r²SCAN run on ScInN2 [I41/amd], +0.75% biaxial strain in the (001) plane finished: atomic volume = 12.2 Å^3/atom
MS-B86bl run on Ti2Rh [I4/mmm] finished: atomic volume = 15.3 Å^3/atom
rVV10 run on ordered GaTe0.5Se0.5 [P-6m2] finished: atomic volume = 28.5 Å^3/atom
HISS run on BeZn4S4Te [R3m], [11-20] axis strained uniaxially by -1.2% finished: atomic volume = 20.1 Å^3/atom
r²SCAN run on Li2HgSiS3Se [Cm] finished: atomic volume = 21.4 Å^3/atom
rev-vdW-DF2 run on rock salt NaBr finished: atomic volume = 26.3 Å^3/atom [measured: volume = 26.64 Å³/atom (diffraction)]
HSE06 run on CuHg2InSe4 [I-4] finished: atomic volume = 27.2 Å^3/atom
MS1 run on MgIrAgAl [F-43m] finished: atomic volume = 15.1 Å^3/atom
rVV10 run on gamma-GaSe [R3m] finished: atomic volume = 25.6 Å^3/atom [measured: GaSe (P63/mmc): volume = 24.24 Å³/atom (diffraction)]
HSE06 run on ordered Zn0.4Cd0.6S0.6Te0.4 [R3m] finished: atomic volume = 26.9 Å^3/atom
r²SCAN run on Fe5NiGa2 [I4/mmm] finished: atomic volume = 12.0 Å^3/atom
r2SCAN+D3(BJ) run on BaSrMgMoO6 [F-43m] finished: atomic volume = 12.7 Å^3/atom
PBEsol run on TiPt6Pd [P4/mmm], under biaxial strain of +1% in the (001) plane finished: atomic volume = 14.9 Å^3/atom
PBEsol run on YTiSi [P4/nmm] finished: atomic volume = 20.0 Å^3/atom
vdW-DF2 run on La3H2FCl6 [Cm] finished: atomic volume = 24.6 Å^3/atom
r²SCAN run on Ag2GeS3 [Cc] finished: atomic volume = 22.2 Å^3/atom [measured: Ag2GeS3 (Cmc21): volume = 22.06 Å³/atom (diffraction)]